1. tetragonal InBP2 [P-4m2], biaxially strained by +2% in the (001) plane: PBE unit-cell edge length a 3.666 Å, cell length c 5.515 Å, ρ_calc 4.201 g/cm3, mean NN distance 2.210 Å, shortest center-to-vertex distance in the In coordination polyhedron 2.508 Å, longest In bond length in the first coordination shell 2.508 Å
2. tetragonal CsLa2CAs [P4mm], constrained to the CsY2CAs lattice: PBEsol average DOS within approximately ±0.2 eV of the Fermi level 0.589 states/eV per atom
3. tetragonal PbSnO3 [I4/m]: PBEsol calculated band gap 1.44 eV; vs experimental value: PbSnO3 (Fd-3m): band gap = 2.8 eV (powder, UV-vis diffuse reflectance)
4. LiSbTe2 [R-3m]: PBEsol lowest zone-center optical phonon frequency (negative if imaginary) 66.83 cm⁻¹
5. cubic perovskite SrFeO3: SevenNet-0 (machine-learned potential) longitudinal wave speed cL in a polycrystal 5.773 km/s, transverse sound velocity vt of the polycrystalline aggregate 2.921 km/s, Debye temperature from elastic constants 425.9 K
6. monoclinic CdHgS2 [Cm]: r²SCAN shortest center-to-vertex distance in the Cd coordination polyhedron 2.547 Å, longest Cd bond length in the first coordination shell 2.555 Å
7. Nb3VC2 [P3m1]: MACE-MPA-0 (machine-learned potential) formation energy from the elements -0.50 eV per atom
8. bcc Ta: PBE incompressibility 204 GPa; vs experimental value: bulk modulus = 200 GPa (298 K, isothermal)
9. trigonal Cu2InAlO4 [P-3m1], biaxially strained by -0.8% in the (0001) plane: PBEsol V/N 11.6 Å^3/atom
10. GeSi3 [R3m], +2% biaxial strain in the (0001) plane: LDA (remark: without LO-TO splitting) highest optical phonon frequency at Γ 485 cm⁻¹; vs experimental value: Si0.75Ge0.25 (diamond-type random alloy, Fd-3m): highest zone-centre phonon = 502 cm⁻¹ (film, 300 K, Raman scattering)
11. HfTaSe2Te2, two-dimensional structure, uniaxial strain of +4% parallel to the shortest primitive vector: PBE (remark: doubtful) work function Φ 4.42 eV
12. rhombohedral AgCu2Al2 [R3m]: EAM (force field) lowest zone-center optical phonon frequency (negative if imaginary) 53.01 cm⁻¹
13. GeBiSbTe4, two-dimensional structure, biaxial strain ε∥ = +1%: HSE06@PBE calculated band gap 0.70 eV
14. trigonal SrMn2As2 [P-3m1], ferromagnetically ordered: LDA net magnetic moment μ 0.75 μ_B/atom
15. Na3OI [Pm-3m], +2.4% biaxial strain in the (001) plane: r²SCAN calculated min. direct gap 2.399 eV
16. HfO2 [Pca21], -1.2% biaxial strain in the (001) plane: RPBE strain energy 4.536 meV/atom, mean biaxial stress (tension positive) -5.050 GPa
17. monoclinic Mn2SiGe [P21], shear strain of +1.12% between the [100] and [010] directions: MACE-MPA-0 (machine-learned potential) strain energy 0.469 meV/atom, shearing stress (τ) 1.067 GPa
18. tetragonal HfZr3O8 [I-42m], at a pressure of 3 GPa: rVV10 (remark: doubtful) hole effective mass (harmonic mean over directions) 1.237 m₀
19. orthorhombic AlB3N4 [Imm2], at a pressure of 6 GPa: r2SCAN+D3(BJ)-ATM V/N 9.2 Å^3/atom
20. tetragonal V2CN [P4/mmm]: PET-MAD-S 1.6 (machine-learned potential) formation energy from the elements -0.87 eV per atom
21. monoclinic Ti4NbN5 [C2/m], uniaxial ε_[100] = +2%, ε⊥ = 0: r²SCAN average DOS within approximately ±0.2 eV of the Fermi level 0.432 states/eV per atom
22. rhombohedral CsCd4P3 [R-3m]: LDA V/N 24.5 Å^3/atom
23. In2ScGaO6 [R3], -2.4% uniaxial strain along [11-20]: PBE calculated min. direct gap 2.300 eV
24. orthorhombic NiSn4 [Ccce]: LDA calculated band gap 0.00 eV
25. δ-MoN [P63mc], -3% uniaxial strain parallel to [0001]: PBEsol σ_uniaxial (tensile > 0) -18.34 GPa
26. Ga2AlSbAs2 [P3m1]: PBEsol V/N 24.7 Å^3/atom
27. orthorhombic AlBN2 [Pmma], at a pressure of 1.5 GPa: LDA (remark: doubtful) hole effective mass (harmonic mean over directions) 1.982 m₀
28. hexagonal Ge3Si [P63mc], biaxially strained by -0.8% in the (0001) plane: GFN1-xTB (tight binding) strain energy 1.486 meV/atom, mean biaxial stress (tension positive) -1.266 GPa
29. cubic LiNiAl2 [Fm-3m]: WC (remark: without LO-TO splitting) highest optical phonon frequency at Γ 484 cm⁻¹
30. α-quartz SiO2 [P3221], +2% biaxial strain in (0001), no Poisson relaxation: BKS (force field) lowest zone-center optical phonon frequency (negative if imaginary) 157.7 cm⁻¹
31. tetragonal LuVS4 [I41/amd]: PET-OMat-S+D3(BJ) (machine-learned potential) C44 24.57 GPa, Poisson's ratio (Hill) 0.347, longitudinal wave speed cL in a polycrystal 4.723 km/s, transverse sound velocity vt of the polycrystalline aggregate 2.286 km/s, Debye temperature from elastic constants 270.9 K
32. cubic CoAl [Pm-3m], constrained to the RuAl lattice: PBEsol mean NN distance 2.577 Å, mean bond length between the Co site and its 8 nearest neighbours 2.577 Å